r2SCAN predicts that kesterite Cu2ZnSnSe4 (space group I-4) (temperature: 300) (remark: without scattering by electrons) has a lattice contribution to the thermal conductivity at 300 K, maximized over direction (Boltzmann equation, r2SCAN functional) of 7.51 W/(m·K), an isotopically pure average lattice thermal conductivity at 300 K (r2SCAN, BTE) of 7.27 W/(m·K), a κph,a (300 K, r2SCAN BTE) of 7.05 W/(m·K), a lattice contribution to the thermal conductivity along b at 300 K (Boltzmann transport, r2SCAN meta-GGA) of 7.05 W/(m·K) and a r2SCAN BTE lattice thermal conductivity along c at 300 K of 7.51 W/(m·K). As measured, it has a thermal conductivity of 3.2 W/(m K) and a thermal conductivity of 3.75 W/(m K) (at slightly above 300 K, on a pressed powder).
r2SCAN predicts that CsAu3Ga2 (space group Pnma) has a ρ of 10.41 g/cc, an energy above the lowest-energy combination of other phases of -16 meV per atom, a cohesive energy of 3.11 eV per atom and a N(EF) of 0.34 per eV per atom.
r2SCAN+rVV10 predicts that tetragonal ordered Hg0.5Cd0.5BeS2 (space group I-42m, #121) has a shear modulus of 31 GPa and an E of 82 GPa.
r2SCAN predicts that a (11-20)-oriented hexagonal TmGaO3 surface (space group P63cm, #185) has a specific surface energy of 1.02 J/m².